Simulation summary

With DFT (PBEsol), we obtain for FeIn3 [P42/mnm, #136] a cell volume per atom of 20.4 Å³ per atom.

With r2SCAN meta-GGA, we obtain for In2Ga2AsSbP2 [Pm, #6] (at 1 GPa) a minimum optical phonon frequency ω_min at the Γ point (imaginary modes negative) of 46.86 cm-1.

With MACE-MPA-0 (machine-learned potential), we obtain for CdHg2BeTe4 [I-4, #82] a B0 of 38 GPa.

With rVV10, we obtain for InGeCrF6 [P3, #143] (-0.75% uniaxial deformation along [11-20]) (remark: doubtful) a unit-cell edge length c of 5.255 Å, a shortest center-to-vertex distance in the Ge coordination polyhedron of 2.034 Å and a longest Ge–neighbour distance in the first coordination sphere of 2.040 Å.

With PET-OMAD-S (machine-learned potential), we obtain for MgCdHg2Te4 [I-42m, #121] a cell volume per atom of 34.2 Å³ per atom.

With N12, we obtain for Fr2RbBiH3F3 [Fmm2, #42] a cell volume per atom of 24.1 Å³ per atom.

Calculations on InAl2N3 [P3m1, #156] (+0.75% biaxial strain parallel to (10-10)) with DFT (PBEsol) (remark: doubtful) yield a ⟨ε∞⟩ of 5.744 and a mean long-wavelength refractive index of 2.397.

Calculations on AgCuSc2Se4 [I-42m, #121] (-0.75% uniaxial deformation along [001]) with r2SCAN meta-GGA (remark: without LO-TO splitting) yield a highest optical phonon frequency at Γ of 274 cm-1.

Calculations on Li2MgCdBiSb [Pmm2, #25] with r2SCAN meta-GGA yield an average electron effective mass of 0.07 m_0.

In experiments on AgGaO2 (R-3m), the bulk modulus is 169 GPa (3-layer polytype, powder, synchrotron XRD to 9.7 GPa). With PET-OMAD-S (machine-learned potential), we obtain for α-AgGaO2 a B0 of 148 GPa.

Calculations on PdAlSn [F-43m] with r2SCAN meta-GGA yield a cell volume per atom of 19.5 Å³ per atom.

With DFT (PBEsol), we obtain for RbKNaRhH6 [P3m1, #156] a formation energy of -0.37 eV per atom.

With r2SCAN meta-GGA, we obtain for Na2InRhCl6 [R3] a cell volume per atom of 25.4 Å³ per atom.

Calculations on Ti4GaC2Se [P-6m2, #187] with SevenNet-l3i5 (machine-learned potential) yield a formation energy of -0.96 eV per atom.

With r2SCAN meta-GGA, we obtain for KSbO2 [C2/c, #15] a cell volume per atom of 18.8 Å³ per atom.

With PET-OMAD-S (machine-learned potential), we obtain for HfFeGa5 [P4/mmm, #123] (-1.2% uniaxial deformation along [100]) (remark: without LO-TO splitting) a highest optical phonon frequency at Γ of 305 cm-1.